Computed values

Calculations on LaAl2Sb2 (space group P-3m1) with PBE yield a density of states within about 0.2 eV of the Fermi level of 0.638 states/eV per atom. When unstrained ZnTe (cubic, F-43m) is measured, the electron mass is 0.122 m_e. Calculations on ZnTe (space group F-43m) (-1.2% biaxial strain in the (001) plane) with LAK yield an electron effective mass of 0.12 m_e. With PBE, we obtain for CuAu-ordered GaAlN2 (space group P-4m2) (+1.6% biaxial strain in the (001) plane) an electron effective mass of 0.25 m_e. Calculations on MgZn2Se3 (space group #119) with PET-OMAD-S (machine-learned potential) yield a shear modulus (Hill average) of 21.65 GPa, a Young's modulus (Hill average) of 57.53 GPa, an elastic constant C11 of 92.29 GPa, an elastic constant C12 of 27.90 GPa, an elastic constant C13 of 46.81 GPa and an elastic constant C33 of 76.19 GPa. Calculations on AuIn2 (space group Fm-3m) (+1% biaxial strain in the (111) plane) with RPBE (remark: without LO-TO splitting) yield a highest zone-center phonon of 109 cm-1. When In0.5Ga0.5N (alloy, wurtzite, P63mc) is measured, the band gap is 1.75 eV (film, 295 K, optical absorption). Calculations on ordered In0.5Ga0.5N (space group #156) (-3% biaxial strain in the (0001) plane) with HSE06@PBE yield a calculated smallest direct gap of 1.341 eV. Calculations on PbTiSe3 (space group P4mm) with SevenNet-0 (machine-learned potential) yield a formation energy of -0.8 eV/atom. With PBEsol, we obtain for ZrVC2 (space group R-3m) a density of 6.488 g/cm³, a mean distance to the nearest neighbour of 2.162 Å, a lattice constant a of 3.113 Å, a lattice constant c of 15.20 Å and a mean distance from the Zr site to its 6 nearest neighbours of 2.282 Å. With PBEsol, we obtain for Cs3Br2Cl (space group P-3m1) a static dielectric constant of 9. Experiment gives TlBiS2 (R-3m) a band gap of 0.4 eV. Calculations on thallium bismuth disulfide (space group #166) with LAK yield a calculated smallest direct gap of 1.215 eV. With r2SCAN, we obtain for calcium subnitride (space group #166) a resistivity times mean free path, ρλ (in the basal plane) of 22.40 10⁻¹⁶ Ω m² and a resistivity times mean free path, ρλ (along c) of 330.1 10⁻¹⁶ Ω m². Calculations on HfWC2 (space group P-3m1) with PBEsol yield a volume of 12 Å³/atom.